First-principles data

At the MACE-MPA-0 (machine-learned potential) level, M-type lutetium orthotantalate shows a volume per atom of 12.0 Å^3/atom. When LuTaO4 (P2/c) is measured, the volume is 11.92 Å³/atom (diffraction). At the PET-OMAD-S (machine-learned potential) level, ordered Mg0.5Cd0.5S in P3m1, No. 156 shows a volume per atom of 23.6 Å^3/atom. According to PBE+D3(BJ), ordered CdSe0.5Te0.5 in R3m, No. 160 has a volume per atom of 32.0 Å^3/atom. According to rSCAN, AlB2-type niobium diboride has a volume per atom of 9.3 Å^3/atom. At the PBEsol+D3 level, calcite-type barium carbonate shows a volume per atom of 16.4 Å^3/atom. Measurements on BaCO3 (Pnma) find a volume of 15.19 Å³/atom (diffraction). According to PBE, nickel monoaluminide (NiAl) in P-6m2, No. 187 has a volume per atom of 12.6 Å^3/atom. When NiAl (Pm-3m) is measured, the volume is 11.96 Å³/atom (diffraction). At the PET-OMat-S (machine-learned potential) level, HfNb4C2N3 in R3m (-1.6% biaxial strain in the (0001) plane) shows a volume per atom of 11.2 Å^3/atom. At the LDA level, ScZnGaO4 in R3m shows a volume per atom of 10.9 Å^3/atom.